Calculated properties

In the lab, C20H20F6O4PS12 (P-1) shows a = 5.781, b = 9.22, c = 15.784 Å (single crystal, 293 K, single-crystal X-ray diffraction, on the paper's own axes). When C₂₀H₂₀F₆O₄PS₁₂ [No. 2] (uniaxially strained by -1.5% along [010]) is calculated with r2SCAN+D3(BJ), the cell length a is 5.696 Å, the b-axis lattice constant is 8.757 Å, the c lattice constant is 15.96 Å, the ρ is 1.935 g/cm³, the nearest-neighbor distance averaged over all atoms is 1.326 Å and the shortest H–neighbor distance in the first coordination shell is 1.085 Å.
When CoRuCu₁₆ [No. 12] is calculated with DFT (PBEsol), the cell length a is 8.377 Å, the b-axis lattice constant is 7.574 Å, the c lattice constant is 7.177 Å, the ρ is 9.496 g/cm³, the nearest-neighbor distance averaged over all atoms is 2.507 Å and the conventional unit cell angle β is 115.3 °.
We ran DFT (PBEsol) on LaMn₂GeSi [No. 107] (FM state) and found that its cell length a is 3.982 Å, its c lattice constant is 10.68 Å, its ρ is 6.850 g/cm³ and its nearest-neighbor distance averaged over all atoms is 2.516 Å.
When LaPd₆Bi [No. 123] is calculated with r2SCAN meta-GGA, the cell length a is 4.176 Å, the c lattice constant is 8.237 Å, the ρ is 11.40 g/cm³ and the nearest-neighbor distance averaged over all atoms is 2.907 Å.
When Cr₅Se₄ [No. 87] is calculated with r2SCAN meta-GGA, the cell length a is 8.916 Å, the c lattice constant is 3.640 Å, the ρ is 6.609 g/cm³ and the nearest-neighbor distance averaged over all atoms is 2.445 Å.
Experimentally, unstrained UCoAl (Fe2P type, P-62m) has a = 6.686 Å. When UCoAl [No. 189] (ε_biax = +2.25% in the (0001) plane) is calculated with DFT (PBEsol), the cell length a is 6.586 Å, the c lattice constant is 3.899 Å, the ρ is 11.02 g/cm³, the nearest-neighbor distance averaged over all atoms is 2.603 Å, the shortest Al–neighbor distance in the first coordination shell is 2.490 Å and the maximum first-shell bond length around aluminum is 3.109 Å.
When TiNiCu₂ [No. 129] is calculated with r2SCAN meta-GGA, the cell length a is 3.073 Å, the c lattice constant is 10.52 Å, the ρ is 7.816 g/cm³, the nearest-neighbor distance averaged over all atoms is 2.486 Å and the smallest separation between any nickel atom and another atom is 2.482 Å.
When Cu2CdSnTe4 (I-42m) is measured, a = 6.198, c = 12.256 Å (powder) and the density is 6.127 g/cm³ (stannite, 300 K, X-ray). We ran r2SCAN meta-GGA on Cu2CdSnTe4 [I-42m] and found that its cell length a is 6.255 Å, its c lattice constant is 12.37 Å, its ρ is 5.958 g/cm³, its nearest-neighbor distance averaged over all atoms is 2.645 Å, its shortest Te–neighbor distance in the first coordination shell is 2.585 Å and its maximum first-shell bond length around tellurium is 2.841 Å.
When Mg₂HgZn₂Te₅ [No. 119] is calculated with DFT (PBEsol), the cell length a is 4.445 Å, the c lattice constant is 31.74 Å, the ρ is 5.391 g/cm³ and the nearest-neighbor distance averaged over all atoms is 2.704 Å.
When VNi7Ge2 [I4/mmm] (at 2 GPa) is calculated with r2SCAN meta-GGA, the cell length a is 3.551 Å, the c lattice constant is 19.25 Å, the ρ is 8.307 g/cm³, the nearest-neighbor distance averaged over all atoms is 2.379 Å, the shortest Ni–neighbor distance in the first coordination shell is 2.342 Å and the maximum first-shell bond length around nickel is 2.511 Å.
When CdZn₃Se₃Te [No. 160] is calculated with DFT (PBEsol), the cell length a is 4.139 Å, the c lattice constant is 40.70 Å, the ρ is 5.553 g/cm³ and the nearest-neighbor distance averaged over all atoms is 2.476 Å.
When C4H10Cl2N6O4Zn (P21/c) is measured, a = 8.02, b = 7.26, c = 11.54 Å (X-ray diffraction, on the paper's own axes). When C₄H₁₀Cl₂N₆O₄Zn [No. 14] (under 2 GPa) is calculated with r2SCAN meta-GGA, the cell length a is 7.974 Å, the b-axis lattice constant is 7.200 Å, the c lattice constant is 11.30 Å, the ρ is 2.207 g/cm³, the nearest-neighbor distance averaged over all atoms is 1.210 Å and the shortest H–neighbor distance in the first coordination shell is 1.011 Å.
When Fe2Co4Pd [R3m] is calculated with DFT (PBEsol), the cell length a is 2.551 Å, the c lattice constant is 42.43 Å, the ρ is 9.457 g/cm³ and the nearest-neighbor distance averaged over all atoms is 2.448 Å.
Experimentally, Mg2Ni (P6222) has a = 5.223, c = 13.3 Å (hexagonal Mg2Ni, polycrystal, microcrystalline) and a density of 3.46 g/cm³ (Mg2Ni type). When hexagonal Mg2Ni [P6222] is calculated with r2SCAN meta-GGA, the cell length a is 5.146 Å, the c lattice constant is 13.06 Å, the ρ is 3.569 g/cm³, the nearest-neighbor distance averaged over all atoms is 2.618 Å, the shortest Mg–neighbor distance in the first coordination shell is 2.624 Å and the maximum first-shell bond length around magnesium is 3.351 Å.
Experimentally, Sc2S3 (Fddd) has a density of 2.897 g/cm³ (directly measured density). When Sc₂S₃ (scandium(III) sulfide) [No. 166] is calculated with HSE06+D3, the cell length a is 3.711 Å, the c lattice constant is 28.37 Å, the ρ is 2.739 g/cm³ and the nearest-neighbor distance averaged over all atoms is 2.517 Å.
We ran HSE06 hybrid DFT on Cs₂Rb₂AgAuP₂ [No. 5] and found that its cell length a is 7.870 Å, its b-axis lattice constant is 10.68 Å, its c lattice constant is 6.436 Å, its ρ is 4.932 g/cm³, its nearest-neighbor distance averaged over all atoms is 3.001 Å and its conventional unit cell angle β is 90.26 °.